First-principles data

HfZrSi2O8 (I-4m2) (+6.75% shear strain between [110] and [001]) was studied in PET-OMat-S+D3(BJ) (machine-learned potential), where its strain energy E$_{s}$ equals 16.60 meV per atom and its shear stress component equals 7.173 GPa.

Within CHGNet 0.3.0 (machine-learned potential), GeSi$_{3}$ (P3m1) (remark: without LO-TO splitting) is found to have a highest Γ-point phonon frequency of 375 1/cm. Experiment gives Si0.75Ge0.25 (diamond-type random alloy, Fd-3m) a highest zone-centre phonon of 502 cm⁻¹ (film, 300 K, Raman scattering).